DFT results

formula & space group & case & theory & remark & result & experimental value \\
\hline
chalcopyrite CuAlSe2 & I-42d & neutral Se vacancy, 32-atom cell & r2SCAN0 & - & calculated largest gap near EF 3.261 eV; calculated highest occupied to lowest unoccupied eigenvalue gap 3.261 eV & undoped CuAlSe2 (I-42d): band gap 2.7 eV \\
TiAgAl₂ & P4/mmm, No. 123 & (110)-oriented surface, thickness t = 6.1 Å & PET-OMAD-S (machine-learned potential) & - & specific surface energy 1.52 J/m2 & - \\
LiF (lithium fluoride) & I4/mmm, No. 139 & neutral V_Li, +0.5% biaxial strain in the (001) plane, 32-atom supercell & LDA & - & net μ_spin per cell 0.963 Bohr magnetons; largest local spin magnetic moment μ_spin 0.082 Bohr magnetons & - \\
InGaSeTe & R3m, No. 160 & 2D form, 3L & HSE06@PBE & doubtful & E_vac − E_VBM 5.61 eV & - \\
thortveitite-type magnesium pyroarsenate & - & (110)-oriented surface, thickness t = 10.4 Å & PBE & - & calculated band-gap energy 3.30 eV & - \\
CaH4CdO4 & P2/m & sheet, 2 layers & PBE+D3(BJ) & - & cleaving energy 0.50 J/m2 & - \\
ZrTi₂N₃ & P3̄m1, No. 164 & neutral V_N (next to 6 Ti), cell size N_atoms = 24 & PBE & - & average DOS within approximately ±0.4 eV of the Fermi level 0.438 states/eV per atom & - \\
orthorhombic GeS & Pnma & sheet, 1 layer & r²SCAN & - & calculated band-gap energy 1.93 eV & GeS (Pnma): band gap 1.6 eV (nanostructure, 60 layers, absorption edge) \\
Al₂NP & R3̄m, No. 166 & C_N, substitution level 1/7 & PBEsol & - & unit-cell parameter a 3.130 angstrom; unit-cell edge length c 16.68 angstrom; mean dopant-site bond length (CN = 6) 2.111 angstrom; ΔV_atom/V_atom -0.050 % & - \\
MoVS₂Se₂ & P3m1, No. 156 & neutral Mo_Se (next to 3 V), cell size N_atoms = 24 & LDA & - & average DOS within approximately ±0.4 eV of the Fermi level 0.238 states/eV per atom; net μ_spin per cell 0.000 Bohr magnetons; largest local spin magnetic moment μ_spin 0.000 Bohr magnetons & - \\
SrAgNiAs₂ & I4̄m2, No. 119 & (100)-oriented surface, thickness t = 6.4 Å & r²SCAN & doubtful: it includes the strain energy of another functional's geometry & specific surface energy 0.83 J/m2 & - \\
thortveitite-type indium germanate & C2/m, No. 12 & (110)-oriented surface, thickness t = 5.3 Å & SevenNet-l3i5 (machine-learned potential) & - & specific surface energy 0.80 J/m2 & - \\
NbZrCN & P4/mmm, No. 123 & (110)-oriented surface, thickness t = 4.5 Å & PBEsol & - & electron work function 2.89 eV & - \\
W₂Mo₂Se₇Te & Pm, No. 6 & - & PBE+D3(BJ) & - & unit-cell parameter a 6.707 angstrom; length of lattice vector b 3.307 angstrom; unit-cell edge length c 11.46 angstrom; mass per unit volume 8.444 g/cc; avg. NN distance rNN 2.543 angstrom; conventional unit cell angle β 106.4 degrees & - \\
NbWMoS₆ & Cm, No. 8 & - & PBE+D3(BJ) & - & unit-cell parameter a 11.88 angstrom; length of lattice vector b 3.208 angstrom; unit-cell edge length c 9.461 angstrom; mass per unit volume 5.966 g/cc; avg. NN distance rNN 2.410 angstrom; conventional unit cell angle β 119.3 degrees & - \\
WSiC2 & P3m1 & neutral Si-on-C antisite (next to 3 Si and 1 W), 32-atom cell & PBEsol & - & mean outward relaxation of the nearest neighbours around the defect 0.305 angstrom; displacement d_max of the most displaced host atom 0.691 angstrom & - \\
Sr₂ZrSnO₆ & P4/mbm, No. 127 & - & PBE & - & E_form -2.75 eV atom⁻¹ & - \\
ScGa4Al3N8 & Pm & neutral Ga vacancy (site 1 of 4), 32-atom cell & r²SCAN & doubtful: the cell, or its vacuum, may be too small for this result & net μ_spin per cell 0.999 Bohr magnetons; largest local spin magnetic moment μ_spin 0.573 Bohr magnetons & - \\
Heusler VMn2Al & Fm-3m & (110) surface, 6.1 Å film & SevenNet-0 (machine-learned potential) & - & specific surface energy 2.29 J/m2 & - \\
BaSrNBr & R3m, No. 160 & O_N, substitution level 1/7 & PBEsol & - & unit-cell parameter a 3.960 angstrom; unit-cell edge length c 22.61 angstrom; mean dopant-site bond length (CN = 6) 2.702 angstrom; ΔV_atom/V_atom -1.419 % & - \\
alpha-quartz silica & P3₂21, No. 154 & N_O, N doping level: 16.7% & PBEsol & - & net μ_spin per cell 1 Bohr magnetons & - \\
BiSbSeTe2 & R3m & - & PET-OMat-S+D3(BJ) (machine-learned potential) & - & elastic modulus C44 31.31 GPa; ν_VRH 0.285 & - \\
Hf₃ZrSSe₇ & Cm, No. 8 & - & PBE & doubtful: the gap is so narrow that the bands may be inverted & directional harmonic mean hole mass ⟨1/mh*⟩⁻¹ 0.286 m_0 & - \\
scheelite-type lutetium orthovanadate & - & neutral v_O, supercell size: 24 atoms, reference: pure elements & AM05 & doubtful: it includes the strain energy of another functional's geometry & E_form 5.38 eV & - \\